With PBE, we obtain for Ti₄SiPd (P-6m2) (using the Ru₄SiPd cell parameters) an avg. NN distance rNN of 2.456 angstrom and a mean first-shell distance at the Ti site of 2.746 angstrom.
Calculations on Ti6IrAg (Pm-3) with PBEsol yield a density of 7.775 g/cm3, an avg. NN distance rNN of 2.533 angstrom, an a of 5.006 angstrom and an average Ag-site bond length (12 nearest neighbors) of 2.812 angstrom.
Calculations on Pd2AgRu (Fm-3m) with r2SCAN yield an electronic density of states near the Fermi level (within about 0.2 eV) of 0.730 states/eV per atom, an average Fermi velocity of 3.006 10⁵ m/s, a spin polarization near EF of -63.46 % and a maximum spin magnetic moment on a single atom of 2.329 μB.
Calculations on ordered CuIn₀.₅Ga₀.₅Se₂ (I-4) ([001], [100] shear strain component = +1.5%) with LDA yield a calculated band gap Eg of 0.00 eV.
With LDA, we obtain for BiGaSe2Te (P3m1) (at 1.5 GPa) an electronic density of states near the Fermi level (within about 0.4 eV) of 0.238 states/eV per atom.
As measured, unstrained BeSO4 (I-4) has a volume of 11.59 Å³/atom (diffraction). With PBE+D3(BJ), we obtain for alpha-BeSO₄ (uniaxial [110] strain of -1%) a mean atomic volume of 11.5 Å³ per atom.
Calculations on ordered Cd₀.₃₇₅Zn₀.₆₂₅ (Pmm2) (under an applied pressure of 9 GPa) with PBEsol yield an a of 2.815 angstrom, a lattice parameter b of 8.871 angstrom, a lattice parameter c of 4.864 angstrom, a density of 9.080 g/cm3, an avg. NN distance rNN of 2.695 angstrom and a d_min(Cd–first shell) of 2.697 angstrom.
Calculations on y-Y₂Si₂O₇ with PBE yield a me* of 0.48 m_e.